{"compound": "Sr2PtAuGa12", "space_group": "I4/mmm", "system": "+3% biaxial strain in the (100) plane", "method": "PET-OMat-S (machine-learned potential)", "volume [A^3/atom]": 21.3}
{"compound": "hexagonal Cd2 N4 Nb1 W1", "space_group": "P-6m2, hexagonal", "method": "PET-OMat-S (machine-learned potential)", "volume [A^3/atom]": 11.9}
{"compound": "α-Ga2O3", "space_group": "R-3c", "system": "-2.4% biaxial strain in the (10-10) plane", "method": "GFN1-xTB (tight binding)", "volume [A^3/atom]": 10.2, "measured": "unstrained Ga2O3 (C2/m): volume = 10.44 Å³/atom (273 K, diffraction)"}
{"compound": "orthorhombic C2H2N2S2", "space_group": "Pbca, orthorhombic", "method": "LDA", "volume [A^3/atom]": 12.8, "measured": "volume = 14.53 Å³/atom (296 K, diffraction)"}
{"compound": "monoclinic Bi3 La4 Te1", "space_group": "P2/c, monoclinic", "system": "+0.5% biaxial strain in the (100) plane", "method": "HISS", "volume [A^3/atom]": 36.0}
{"compound": "TaMoRuCo4Rh", "space_group": "Amm2", "system": "-1.5% uniaxial strain along [100]", "method": "MACE-MPA-0 (machine-learned potential)", "volume [A^3/atom]": 12.7}
{"compound": "tetragonal ordered W1.5Mo0.5CuGa5", "space_group": "P4/mmm, tetragonal", "method": "PET-OMat-S (machine-learned potential)", "volume [A^3/atom]": 15.0}
{"compound": "cubic Na2 O1", "space_group": "Fd-3m, cubic", "system": "-1% biaxial strain in the (111) plane", "method": "r2SCAN+D3(BJ)-ATM", "volume [A^3/atom]": 40.2, "measured": "unstrained Na2 O1 (Fm-3m): volume = 14.25 Å³/atom (diffraction)"}